Ag2BeSiO4 (Pca21, orthorhombic) by HSE06 hybrid DFT => calculated direct gap Eg^dir 2.32 eV
nickel aluminum silicide (Ni9Al8Si8) (F-43m, cubic) by r2SCAN meta-GGA => ρ 4.84 g/cm3, energy above the convex hull of competing phases 16 meV atom⁻¹, cohesive energy 4.85 eV atom⁻¹, density of states at the Fermi level 0.35 per eV per atom
La4AsP3 (Pm-3m, cubic) by HSE06 hybrid DFT => calculated electronic band gap 0.08 eV
Sr3GeO5 (R3m, rhombohedral) by r2SCAN+rVV10 => net magnetization 0.00 μB per atom
Cs2La6Te9 (P63/mcm) by r2SCAN+rVV10 => bulk modulus B 27 GPa
Y-Hf-Re compound YHf2Re6 (I41/amd, tetragonal) by r2SCAN meta-GGA => calculated electronic band gap 0.00 eV
Al7O9N (C2/m) by r2SCAN meta-GGA => ΔEf -2.98 eV atom⁻¹
LaTiSbO6 (P312) by HSE06 hybrid DFT (remark: without LO-TO splitting) => top zone-centre optical mode 695 1/cm
Pd4GeP (Pnma, orthorhombic), (114)-oriented surface by RPBE => DFT-RPBE adsorption energy E_ads of H -0.15 eV
palladium selenide (Pd7Se2) (P21/c, monoclinic) by r2SCAN meta-GGA => atomic volume 15.8 Å^3/atom; vs observed: volume 15.46 Å³/atom (diffraction)
α-Na2S2, (11-22)-oriented surface by r2SCAN+rVV10 => γ_surf 0.46 J m⁻²
SnSiSeS (P21/m) by r2SCAN+rVV10 => atomic volume 23.7 Å^3/atom
K4(SO4)Te (Pmc21, orthorhombic) by HSE06 hybrid DFT => calculated electronic band gap 3.33 eV
calcium cadmium oxide (Ca4CdO5) (I4/m, tetragonal) by HSE06 hybrid DFT => minimum vertical separation between the two lowest conduction bands near the CBM (HSE06, up to 5 eV) 2.64 eV
CrSb2O6 (C2/c, monoclinic) by r2SCAN+U => modulus of rigidity 97 GPa, Young's modulus E 248 GPa
indium telluride (In8Te) (P-3m1, trigonal), (01-12)-oriented surface by r2SCAN+rVV10 => work function φ 4.13 eV
Cd (R-3m) by r2SCAN+rVV10 => ρ 8.69 g/cm3, cohesive energy 1.31 eV atom⁻¹, density of states at the Fermi level 0.322 per eV per atom; vs observed: Cd (P63/mmc): density 8.6 g/cm³ (298 K, rounded value), cohesive energy 1.16 eV per atom (sublimation energy)
Tl2ZnGeTe4 (I-42m, tetragonal) by r2SCAN+rVV10 => calculated electronic band gap 0.47 eV
LiInTe2 (I-42d), (110) surface, against: water by band alignment (HSE06, as a correction to r2SCAN+rVV10) => HER driving force of conduction-band electrons at pH 7 from HSE06 0.48 eV, HSE06 driving force for water oxidation at pH 7 0.76 eV, HSE06 limiting driving force for water splitting at pH 7 on the most stable surface 0.48 eV
zirconium nickel silicide (ZrNi4Si2) (P42/mnm, tetragonal), (211)-oriented surface, spin-unpolarized by r2SCAN meta-GGA => γ_surf 2.15 J m⁻²
Na2CN2 (C2/m) by r2SCAN meta-GGA => calculated direct gap Eg^dir 3.94 eV
Sr6YAl(BO3)6 (R-3, rhombohedral) by r2SCAN meta-GGA => ρ 4.25 g/cm3, energy above the convex hull of competing phases -20 meV atom⁻¹, cohesive energy 6.49 eV atom⁻¹
Zr3InC2Sb (R3m, rhombohedral) by r2SCAN meta-GGA => ΔEf -0.77 eV atom⁻¹
CaAgSF (Pcca, orthorhombic) by r2SCAN+rVV10 => ρ 4.86 g/cm3, energy above the convex hull of competing phases 13 meV atom⁻¹, cohesive energy 4.58 eV atom⁻¹